With rev-vdW-DF2, we obtain for a neutral missing Nb atom in Ta-Nb-Ru compound Ta₂NbRu (Fm3̄m, cubic) (32-atom cell, μi = μi(pure element)) (remark: doubtful: it includes the strain energy of another functional's geometry) a formation energy E_f of 1.98 eV.

Calculations on gold tin antimonide (AuSnSb) (F4̄3m, cubic) with r2SCAN+SOC yield a density of states N(E) averaged over approximately EF ± 0.4 eV of 0.363 states/eV per atom.

Calculations on the (101̄0) surface plane of Ba-Rh-Pt-Ga compound BaRhPt₂Ga₄ (R3̄m, rhombohedral) (3.7 Å thick) with HISS yield a theoretical bandgap of 0.00 eV.

Calculations on Al₄Se₄TeS (Pmm2, orthorhombic) with HSE06 hybrid DFT yield a ΔHf of -0.95 eV atom⁻¹.

With TASK, we obtain for neutral interstitial Hf in manganese hafnium fluoride (MnHfF₆) (Fm3̄m, cubic) (calculated in a cell of 32 atoms) a total magnetic moment per cell of 24.01 μB and a largest on-site spin moment of 4.713 μB.

With HSE06 hybrid DFT, we obtain for BaAu2SiS3Se (P1) (remark: doubtful: it includes the strain energy of another functional's geometry) a ΔHf of -0.93 eV atom⁻¹.

With r2SCAN+D3(BJ)-ATM, we obtain for the (110) surface plane of ordered Mg₀.₅Zn₀.₅La (Fm3̄m, cubic) (5.4 Å thick) a surface energy of 0.94 J/m².

Calculations on barium metaniobate (BaNb₂O₆) (C2/m, monoclinic) with HISS yield a theoretical direct band gap of 5.990 eV and a hole conductivity effective mass (directional harmonic mean) of 1.340 m₀. Experimentally, BaNb2O6 (C2221) has a band gap of 3.84 eV (powder, diffuse reflectance).

With r2SCAN+rVV10, we obtain for the (100) surface of α-Sr2VO4 (I4/mmm) (3.8 Å film) (remark: doubtful: it includes the strain energy of another functional's geometry) a surface energy of 1.18 J/m².

With r2SCAN meta-GGA, we obtain for the (112̄0) surface plane of uranium copper phosphide (UCu₂P₂) (P3̄m1, trigonal) (3.8 Å thick) a work function of 4.00 eV.

With optB86b-vdW, we obtain for a Ga substitutional on Zn in Ti-Fe-Zn compound TiFe₄Zn (F4̄3m, cubic) (on 1 of 4 sublattice sites) (remark: doubtful) a density of states N(E) averaged over approximately EF ± 0.4 eV of 0.809 states/eV per atom, a spin polarisation near the Fermi level of -5.61 %, a total magnetic moment per cell of 23.62 μB and a largest on-site spin moment of 1.707 μB.

With HSE06 hybrid DFT, we obtain for the (100) surface plane of Ca-Fe-Sn compound CaFeSn₃ (I4mm, tetragonal) (4.7 Å thick) a magnetic moment per atom of 0.47 μ_B/atom.

Calculations on Al substituting for Pb (6-fold site) in PbS (P21/m) (1 in 16) with MS0 (remark: doubtful: it includes the strain energy of another functional's geometry) yield a substitution energy of -0.94 eV.

Calculations on hafnium tantalum tin selenide (HfTa₂SnSe₈) (P2/m, monoclinic) with r2SCAN+rVV10 yield a density of states N(E) averaged over approximately EF ± 0.4 eV of 0.218 states/eV per atom.

Calculations on a neutral missing Cs atom in Cs₂NbBr₂I₄ (I4/mmm, tetragonal) (calculated in a cell of 36 atoms) with r2SCAN meta-GGA yield a density of states N(E) averaged over approximately EF ± 0.4 eV of 0.769 states/eV per atom.

With r2SCAN meta-GGA, we obtain for Sn substituting for Si in LaPdSi (P63/mmc) (1 in 8) a density of states N(E) averaged over approximately EF ± 0.4 eV of 0.713 states/eV per atom.

With r2SCAN meta-GGA, we obtain for an Ag substitutional on Ni in Ir-Ni compound Ir₄Ni (R3̄m, rhombohedral) (on 1 of 7 sublattice sites) an a of 2.704 Å, a unit-cell edge length c of 32.54 Å, an average of the 12 shortest interatomic distances from the doping site of 2.708 Å and an atomic volume change ΔΩ/Ω0 of 1.181 %.

Calculations on a neutral missing Sn atom (site 1 of 5) in Sn₅C₃Ge₂ (P3m1, trigonal) (calculated in a cell of 30 atoms) with r2SCAN meta-GGA yield a density of states N(E) averaged over approximately EF ± 0.4 eV of 0.253 states/eV per atom.

Calculations on the Ru-Co-Cu-Ag compound Ru₆Co₈CuAg (P1, triclinic) with DFT (PBEsol) yield a mean Cu–neighbor distance (12 nearest neighbors) of 2.617 Å.

With HSE06 hybrid DFT, we obtain for a neutral Ti antisite on the In site in Ti-In compound Ti₃In (Pm3̄m, cubic) (calculated in a cell of 32 atoms) a density of states N(E) averaged over approximately EF ± 0.4 eV of 0.887 states/eV per atom.

Calculations on the Co-Pd-Pt-Ni compound CoPd₃PtNi₄ (Fmm2, orthorhombic) with r2SCAN meta-GGA yield a V/N of 12.8 Å³/atom.

With HSE06 hybrid DFT, we obtain for a Ti substitutional on Ge (site 1 of 2) in platinum germanide (Pt₂Ge) (P31m, trigonal) (on 1 of 9 sublattice sites) a density of states N(E) averaged over approximately EF ± 0.4 eV of 0.204 states/eV per atom.

With r2SCAN+D3(BJ)-ATM, we obtain for Zr2CuSi4 (Cmcm) a ΔHf of -0.63 eV atom⁻¹.

With LDA+U, we obtain for a Cl substitutional on Br in K₂CoF₂Br₂ (C2/m, monoclinic) (12.5% Cl doping) a total magnetic moment per cell of 12 μB and a largest on-site spin moment of 2.667 μB.

With DFT (PBEsol), we obtain for lithium lead chloride (LiPb₂Cl₅) (P1, triclinic) a me* of 0.67 m₀.

With r2SCAN meta-GGA, we obtain for the (110) surface plane of Pb₃Se₂Te (P2/m, monoclinic) (7.6 Å thick) an E_vac − E_CBM of 4.06 eV.

With HISS, we obtain for a Cr substitutional on Mo in V-Mo-Fe compound V₅MoFe₂ (I4/mmm, tetragonal) (on 1 of 4 sublattice sites) a density of states N(E) averaged over approximately EF ± 0.4 eV of 0.384 states/eV per atom.

Calculations on a neutral Mo antisite on the W site in Ta-W-Mo compound TaW₂Mo₅ (I4/mmm, tetragonal) (32-atom cell, μi = μi(pure element)) with r2SCAN meta-GGA yield a formation energy E_f of 0.03 eV.

Calculations on Ge substituting for As in BaCu6As2 (P4/mmm) (25% Ge) with DFT (PBEsol) yield a density of states N(E) averaged over approximately EF ± 0.4 eV of 0.343 states/eV per atom.

Calculations on the (010) surface plane of RbCl₂F (Cm, monoclinic) (6.9 Å thick) with DFT-LDA (remark: doubtful: it includes the strain energy of another functional's geometry) yield a surface energy of 0.18 J/m².

Calculations on the (001) surface plane of Hf-Co-Au compound Hf₂CoAu (P2₁/m, monoclinic) (12.2 Å thick) with DFT (PBEsol) yield a theoretical bandgap of 0.00 eV.

With r2SCAN meta-GGA, we obtain for Cd₅S₂SeTe₂ (Cm, monoclinic) a ΔHf of -0.69 eV atom⁻¹.